Compound & Symmetry & Case & Functional & Remark & Result & lab value \\
\hline
trigonal Hg₃S₂Se & P3m1, no. 156 & - & PET-OMat-S+D3(BJ) (machine-learned potential) & - & elastic constant C44 12.87 GPa; Poisson's ratio (Hill average) 0.366; longitudinal speed of sound in a polycrystal 3.082 km/s; transverse speed of sound in a polycrystal 1.418 km/s; elastic Debye temperature 158.3 K & - \\
CuTiHf & - & (110) thin film, thickness ≈ 11 Å, Au substituted for the outermost Cu & DFT (r2SCAN) & - & density of states within about 0.2 eV of the Fermi level 0.626 states/eV per atom; spin polarisation near the Fermi level 8.03 %; largest spin moment on one atom 1.103 μB & - \\
tetragonal AgDyTe₂ & P4̄2₁m, no. 113 & (100) face, 3.5 Å thick & DFT (LDA) & doubtful: it includes the strain energy of another functional's geometry & surface energy 0.69 J/m2 & - \\
tetragonal ZnLa₂BaO₅ & I4/mcm, no. 140 & - & hybrid DFT (HSE06) & - & calculated widest gap near the Fermi level 4.652 eV; calculated gap between filled and empty levels 4.652 eV & optical gap 4.7 eV (roughly, from a Tauc plot for an indirect gap, at an unstated temperature, by diffuse reflectance, on a powder) \\